Computed values

Lu2In3Ga3N8 in P3m1 / PBEsol / average volume per atom: 14.1 Å³ per atom
Al4PAs2Sb in R3m / GFN1-xTB (tight binding) / average volume per atom: 22.4 Å³ per atom
MgPb2S3 in P3m1 / PET-OMAD-S (machine-learned potential) / average volume per atom: 29.4 Å³ per atom
ZrNi2P2 in I4/mmm / CHGNet 0.3.0 (machine-learned potential) / average volume per atom: 13.2 Å³ per atom
TiVS2Se2 in P-3m1 / r2SCAN+D3(BJ) / average volume per atom: 19.6 Å³ per atom
Cs2RbIr3S6 in Cm / LDA / average volume per atom: 20.8 Å³ per atom
TiZn5 in Cmmm / r2SCAN / average volume per atom: 14.4 Å³ per atom
C54 TiSi2 in Fddd / SCAN+rVV10 / average volume per atom: 13.9 Å³ per atom [expt.: volume 14.14 Å³/atom (diffraction)]
Cu2Al3 in P-3m1 / PET-OMat-S (machine-learned potential) / average volume per atom: 14.9 Å³ per atom
MgHgS2 in R-3m, 2 GPa / PBEsol / average volume per atom: 22.8 Å³ per atom
WTiAl10 in P312 / PBEsol / average volume per atom: 15.5 Å³ per atom
LaNiAs in P63/mmc / OFR2 / average volume per atom: 20.0 Å³ per atom
Au5Ge in C2/m / r2SCAN / average volume per atom: 17.7 Å³ per atom
ScHfZr2 in P4/mmm / PBEsol / average volume per atom: 22.1 Å³ per atom
Re3Ag in Cmmm / r2SCAN / average volume per atom: 15.5 Å³ per atom
Cd4ZnS4Se in R3m / PET-MAD-S 1.6 (machine-learned potential) / average volume per atom: 24.8 Å³ per atom
InGaSSe2 in Cc / PBEsol / average volume per atom: 30.0 Å³ per atom
bismuth thiobromide in P2_1/m, (100) biaxial strain, ε = +0.8% / r2SCAN+D3(BJ) / average volume per atom: 30.5 Å³ per atom [expt.: unstrained BiSBr (Pnma): volume 26.00 Å³/atom (diffraction)]
CaAuSi in P-6m2 / optPBE-vdW / average volume per atom: 21.4 Å³ per atom
AgMnO2 in C2/m / MS-PBEl (remark: not the ground state) / average volume per atom: 12.8 Å³ per atom
NaTe in P6_3/mmc / r2SCAN / average volume per atom: 32.0 Å³ per atom
LiRbNa2S2 in P4mm / MS2 / average volume per atom: 25.1 Å³ per atom
La3Hg2 in I4/mmm / r2SCAN+SOC / average volume per atom: 30.4 Å³ per atom
Mn8CN in Fm-3m / OFR2 / average volume per atom: 11.4 Å³ per atom
Hg2MnZnS2Se2 in P1, (001) biaxial strain, ε = -1.5% / MACE-MPA-0 (machine-learned potential) / average volume per atom: 25.2 Å³ per atom
Lu2Rh3Ge in R-3m / PBEsol / average volume per atom: 16.7 Å³ per atom
barium gallate in I4_1/a / SevenNet-l3i5 (machine-learned potential) / average volume per atom: 14.6 Å³ per atom
AlB2-type magnesium diboride, [11-20] axis strained uniaxially by -3% / PBEsol / average volume per atom: 9.3 Å³ per atom [expt.: unstrained MgB2 (P6/mmm): volume 9.68 Å³/atom (diffraction)]
CsBrF2 in P63/mmc / PBEsol / average volume per atom: 30.8 Å³ per atom
Bi2GeS in I-42d / HISS / average volume per atom: 33.9 Å³ per atom
LaAlH6 in Fm-3m / PBEsol / average volume per atom: 15.8 Å³ per atom
Rb2GeAs2 in Ibam / PBEsol / average volume per atom: 32.9 Å³ per atom